Computed values

At the r²SCAN level, Pd3Au2Ge (space group Cmmm, No. 65) shows an electronic DOS at the Fermi energy of 0.34 per eV per atom.
At the r2SCAN+U+rVV10 shifted to the HSE06 gap level, Tl2InVCl6 (space group P-1) shows a static index of refraction (electronic only) of 2.12, an electronic contribution to the dielectric constant of 4.51, a refractive index at 589 nm of 2.42, a birefringence in the long-wavelength limit of 0.072, an optical birefringence at 589 nm of 0.512 and a direct absorption edge (α = 1 μm⁻¹) of 2.01 eV.
According to r2SCAN+rVV10, Y5AuTe4 (space group I4/m) has a tellurium 5p occupation number per atom of 4.6 and an occupied Te 5p band centre relative to E_F of -4.18 eV.
At the r²SCAN level, PdGaO2 (space group R-3m, No. 166) (remark: metallic, and in good metals electrons carry most of the heat) shows a carrier thermal conductivity at 300 K according to the Wiedemann–Franz law of 130 W m-1 K-1, a Pugh's ductility index (B/G) of 2.41, a longitudinal speed of sound of 6.21 km/s, a transverse acoustic velocity of 3.21 km/s, a Debye-averaged speed of sound of 3.59 km/s, a Debye characteristic temperature of 477 K and a minimum lattice thermal conductivity κ_min of 1.4 W m-1 K-1.
According to r2SCAN shifted to the HSE06 gap, cubic antiperovskite Ca3GeO (space group Pm-3m, No. 221) has an optical absorption coefficient for vertical transitions at a wavelength of 589 nm of 26 per μm and a limiting efficiency of a 0.5-micrometre-thick solar cell based on the direct absorption spectrum of 14.0 %.
At the r²SCAN level, Y3Zn2Ga4 (space group C2/m, No. 12) (remark: metallic, and in good metals electrons carry most of the heat) shows a Pugh's ductility index (B/G) of 1.38, a longitudinal speed of sound of 5.00 km/s, a transverse acoustic velocity of 3.03 km/s, a Debye-averaged speed of sound of 3.35 km/s, a Debye characteristic temperature of 366 K and a minimum lattice thermal conductivity κ_min of 0.83 W m-1 K-1.
According to r2SCAN+U shifted to the HSE06 gap, MgFeAlCr3O8 (space group P1, No. 1) has a refractive index at 589 nm at 30° to the c axis of 2.05, an index of refraction at 31° to the b-axis for a wavelength of 589 nm of 2.09 and a RI at 589 nm (vibration direction 33° from a) of 2.09.
At the r²SCAN level, Sc2FeRh5B2 (space group P4/mbm, No. 127) shows an average volume per atom of 13.1 A^3/atom. In the lab, it shows a volume of 13.13 Å³/atom (diffraction).
At the r²SCAN level, BaLaPd2As2 (space group P-3m1, No. 164) shows an incompressibility of 79 GPa.
According to r²SCAN, HfTa2Mn9 (space group R-3m, No. 166) has a plasma frequency of 1.14 eV, a root-mean-square Fermi velocity of 1.05 ×10⁵ m/s, a bulk resistivity × electron mean free path of 43.1 ×10⁻¹⁶ Ω m², a lowest plasma frequency ω_p of 1.08 eV, a maximum plasma energy ħω_p of 1.17 eV and a product of resistivity and electron mean free path along the most favourable axis of 41.3 ×10⁻¹⁶ Ω m².
At the r²SCAN level, Na3Cu2IrO6 (space group C2/m) shows a net magnetic moment μ of 0.00 μ_B/atom.
At the r2SCAN+U level, DyFe2PaO8 (space group I-4m2, No. 119) shows a total magnetization excluding 4f moments of 0.00 μB per formula unit.